DFT results

Crystal  Symmetry  Theory  Average volume per atom [Å³/atom]  measured
Bi₂Pd₂Ba  P4/mmm  DFT (r2SCAN)  27.8  -
SnGeBi₂Sb₂Te₈  P2  PET-OMat-S (machine-learned potential)  35.2  -
WSSe  Cm  r2SCAN+D3(BJ)  19.3  -
TiKS₂  R3̄m  DFT-PBE  21.1  -
ordered W₀.₈Mo₀.₂  Fmmm  DFT-PBE  16.1  -
WHfO₄  Cmmm  DFT-PBE  12.2  -
In2Ga4P3As3  Cm  DFT-PBE  24.0  -
In4AsPO10  P1  DFT (LDA)  12.5  -
PbSn₃Ge₂Si₂  Fmm2  DFT (LDA)  27.5  -
Zr₂GeSiO₈  Pm  DFT-PBEsol  10.7  -
TlCl  Fm-3m  SevenNet-l3i5 (machine-learned potential)  34.6  TlCl (Pm-3m): volume 29.68 Å³/atom (diffraction)
RbBr  Pm3̄m  PET-MAD-S 1.6 (machine-learned potential)  35.4  RbBr (Fm-3m): volume 40.65 Å³/atom (diffraction)